DFT results

PET-OMAD-S (machine-learned potential) run on In5GaP6 (P31m, trigonal) finished: longitudinal sound speed in the polycrystalline material = 4.799 km s⁻¹, transverse wave speed cT in a polycrystalline solid = 2.591 km s⁻¹, θD from elastic constants = 296.6 K
PW91 run on cubic perovskite barium stannate finished: longitudinal sound speed in the polycrystalline material = 6.098 km s⁻¹, transverse wave speed cT in a polycrystalline solid = 3.618 km s⁻¹, θD from elastic constants = 489.2 K; vs observed: longitudinal speed of sound 6150 m/s (cubic, single crystal, 298 K), transverse speed of sound 3333 m/s (cubic perovskite), Debye temperature 522 K (polycrystal, 95% dense, from elastic constants, ultrasonic pulse-echo sound speeds)
PET-OMat-S (machine-learned potential) run on silicon-I finished: longitudinal sound speed in the polycrystalline material = 8.523 km s⁻¹, transverse wave speed cT in a polycrystalline solid = 5.110 km s⁻¹, θD from elastic constants = 615.8 K; vs observed: longitudinal speed of sound 8.95 km/s (298 K, isotropic average from elastic moduli), transverse speed of sound 5.34 km/s, Debye temperature 630 K
r²SCAN run on zincblende indium phosphide finished: longitudinal sound speed in the polycrystalline material = 4.937 km s⁻¹, transverse wave speed cT in a polycrystalline solid = 2.716 km s⁻¹, θD from elastic constants = 305.3 K; vs observed: longitudinal speed of sound 5.13 km/s, transverse speed of sound 3.103 km/s (zincblende, 300 K, one of two shear modes), Debye temperature 321 K (zincblende, 300 K)
GGA-PBEsol run on β-silicon carbide finished: longitudinal sound speed in the polycrystalline material = 12.11 km s⁻¹, transverse wave speed cT in a polycrystalline solid = 7.609 km s⁻¹, θD from elastic constants = 1143 K; vs observed: longitudinal speed of sound 11.2 km/s (cubic), Debye temperature 1200 K (3C); SiC (phase not stated): transverse speed of sound 7.27 km/s
GGA-PBEsol run on Cu4ICl3 (P-43m) finished: longitudinal sound speed in the polycrystalline material = 3.859 km s⁻¹, transverse wave speed cT in a polycrystalline solid = 1.595 km s⁻¹, θD from elastic constants = 196.8 K
GGA-PBEsol run on Mg3ZnCd2Te6 (P31m, trigonal) finished: longitudinal sound speed in the polycrystalline material = 3.470 km s⁻¹, transverse wave speed cT in a polycrystalline solid = 1.661 km s⁻¹, θD from elastic constants = 173.9 K
GGA-PBE run on BeZn3S4 (P-43m, cubic) finished: longitudinal sound speed in the polycrystalline material = 5.856 km s⁻¹, transverse wave speed cT in a polycrystalline solid = 3.248 km s⁻¹, θD from elastic constants = 406.4 K
PET-OMat-S (machine-learned potential) run on ordered AlP0.2Sb0.4As0.4 (Cm, monoclinic) finished: longitudinal sound speed in the polycrystalline material = 5.452 km s⁻¹, transverse wave speed cT in a polycrystalline solid = 3.124 km s⁻¹, θD from elastic constants = 351.4 K
PBE+D3 run on zincblende aluminum arsenide (F-43m, cubic) finished: longitudinal sound speed in the polycrystalline material = 5.853 km s⁻¹, transverse wave speed cT in a polycrystalline solid = 3.336 km s⁻¹, θD from elastic constants = 385.1 K; vs observed: longitudinal speed of sound 5.7 km/s (approximate, derived from GaAs/AlAs superlattice line frequencies with elastic model, along growth axis, Raman folded acoustic phonons), Debye temperature 417 K (cubic, 300 K)
SevenNet-l3i5 (machine-learned potential) run on Al3Ga3PN5 (P1, triclinic) finished: longitudinal sound speed in the polycrystalline material = 7.447 km s⁻¹, transverse wave speed cT in a polycrystalline solid = 4.040 km s⁻¹, θD from elastic constants = 580.4 K
GFN1-xTB (tight binding) run on ordered AlAs0.5P0.5 (Cm, monoclinic) finished: longitudinal sound speed in the polycrystalline material = 6.033 km s⁻¹, transverse wave speed cT in a polycrystalline solid = 3.273 km s⁻¹, θD from elastic constants = 391.3 K
MACE-MPA-0 (machine-learned potential) run on In4AlGaSb6 (Pm, monoclinic) finished: longitudinal sound speed in the polycrystalline material = 3.639 km s⁻¹, transverse wave speed cT in a polycrystalline solid = 1.922 km s⁻¹, θD from elastic constants = 197.6 K
GGA-PBEsol run on Na4H3F (Pm-3m, cubic) finished: longitudinal sound speed in the polycrystalline material = 5.784 km s⁻¹, transverse wave speed cT in a polycrystalline solid = 3.556 km s⁻¹, θD from elastic constants = 493.3 K
PET-OMAD-S (machine-learned potential) run on NaH (sodium hydride) (Fm-3m, cubic) finished: longitudinal sound speed in the polycrystalline material = 5.680 km s⁻¹, transverse wave speed cT in a polycrystalline solid = 3.551 km s⁻¹, θD from elastic constants = 485.8 K
DFT-LDA run on antifluorite potassium selenide (Fm-3m, cubic) finished: longitudinal sound speed in the polycrystalline material = 3.608 km s⁻¹, transverse wave speed cT in a polycrystalline solid = 1.917 km s⁻¹, θD from elastic constants = 195.3 K
PET-OMAD-S (machine-learned potential) run on Ga7As2P2Sb3 (P1, triclinic) finished: longitudinal sound speed in the polycrystalline material = 4.519 km s⁻¹, transverse wave speed cT in a polycrystalline solid = 2.591 km s⁻¹, θD from elastic constants = 296.6 K
PET-MAD-S 1.6+D3(BJ) (machine-learned potential) run on In2Ga3AlAs5P (P1) finished: longitudinal sound speed in the polycrystalline material = 4.732 km s⁻¹, transverse wave speed cT in a polycrystalline solid = 2.676 km s⁻¹, θD from elastic constants = 308.2 K
CHGNet 0.3.0 (machine-learned potential) run on zincblende gallium arsenide (F-43m, cubic) finished: longitudinal sound speed in the polycrystalline material = 2.133 km s⁻¹, transverse wave speed cT in a polycrystalline solid = 1.175 km s⁻¹, θD from elastic constants = 135.7 K; vs observed: longitudinal speed of sound 5150 m/s, or 5.15 km/s, transverse speed of sound 3.35 km/s (300 K), Debye temperature 345 K (zincblende, 0 K, from elastic constants)
PET-MAD-S 1.6 (machine-learned potential) run on zincblende mercury telluride finished: longitudinal sound speed in the polycrystalline material = 2.549 km s⁻¹, transverse wave speed cT in a polycrystalline solid = 1.078 km s⁻¹, θD from elastic constants = 110.3 K; vs observed: longitudinal speed of sound 2.76 km/s (298 K), Debye temperature 141 K (from elastic constants, from ultrasonic elastic constants)
PET-OMAD-S+D3(BJ) (machine-learned potential) run on rocksalt strontium selenide (Fm-3m, cubic) finished: longitudinal sound speed in the polycrystalline material = 4.356 km s⁻¹, transverse wave speed cT in a polycrystalline solid = 2.463 km s⁻¹, θD from elastic constants = 266.9 K
GGA-PBEsol run on ordered GaSb0.25As0.5P0.25 (P-42m, tetragonal) finished: longitudinal sound speed in the polycrystalline material = 4.834 km s⁻¹, transverse wave speed cT in a polycrystalline solid = 2.803 km s⁻¹, θD from elastic constants = 323.9 K
GGA-PBEsol run on Ti2SiGeO8 (Immm) finished: longitudinal sound speed in the polycrystalline material = 9.396 km s⁻¹, transverse wave speed cT in a polycrystalline solid = 5.302 km s⁻¹, θD from elastic constants = 829.0 K
PET-OMat-S (machine-learned potential) run on LuNiZnIn (F-43m, cubic) finished: longitudinal sound speed in the polycrystalline material = 3.714 km s⁻¹, transverse wave speed cT in a polycrystalline solid = 1.851 km s⁻¹, θD from elastic constants = 237.6 K
GFN1-xTB (tight binding) run on diamond-cubic germanium finished: longitudinal sound speed in the polycrystalline material = 4.784 km s⁻¹, transverse wave speed cT in a polycrystalline solid = 2.555 km s⁻¹, θD from elastic constants = 293.0 K; vs observed: longitudinal speed of sound 5.41 km/s, transverse speed of sound 3.207 km/s (cubic, 0 K), Debye temperature 366 K
PET-OMAD-S (machine-learned potential) run on Pt (platinum) (Fm-3m, cubic) finished: longitudinal sound speed in the polycrystalline material = 3.828 km s⁻¹, transverse wave speed cT in a polycrystalline solid = 1.355 km s⁻¹, θD from elastic constants = 185.9 K; vs observed: longitudinal speed of sound 3.96 km/s (298 K), transverse speed of sound 1730 m/s (293 K), Debye temperature 240 K (low-temperature value)
PET-MAD-S 1.6+D3(BJ) (machine-learned potential) run on ordered In0.75Ga0.25Sb (P-43m, cubic) finished: longitudinal sound speed in the polycrystalline material = 3.615 km s⁻¹, transverse wave speed cT in a polycrystalline solid = 1.957 km s⁻¹, θD from elastic constants = 203.0 K
MACE-MPA-0 (machine-learned potential) run on zincblende gallium antimonide finished: longitudinal sound speed in the polycrystalline material = 3.943 km s⁻¹, transverse wave speed cT in a polycrystalline solid = 2.180 km s⁻¹, θD from elastic constants = 233.1 K; vs observed: longitudinal speed of sound 4.3 km/s, transverse speed of sound 2.52 km/s, Debye temperature 266 K
GGA-PBEsol run on ordered Al0.25Ga0.75H3 (R-3m, rhombohedral) finished: longitudinal sound speed in the polycrystalline material = 5.793 km s⁻¹, transverse wave speed cT in a polycrystalline solid = 3.706 km s⁻¹, θD from elastic constants = 529.1 K
DFT-LDA run on ordered Ba0.75Sr0.25Cl2 (Pm-3m, cubic) finished: longitudinal sound speed in the polycrystalline material = 4.092 km s⁻¹, transverse wave speed cT in a polycrystalline solid = 1.988 km s⁻¹, θD from elastic constants = 215.7 K
PET-OMat-S (machine-learned potential) run on In3AlGa2N6 (P31m) finished: longitudinal sound speed in the polycrystalline material = 6.333 km s⁻¹, transverse wave speed cT in a polycrystalline solid = 3.573 km s⁻¹, θD from elastic constants = 494.7 K
GGA-PBE run on RuRh2Al3 (P-3m1, trigonal) finished: longitudinal sound speed in the polycrystalline material = 6.697 km s⁻¹, transverse wave speed cT in a polycrystalline solid = 3.836 km s⁻¹, θD from elastic constants = 533.4 K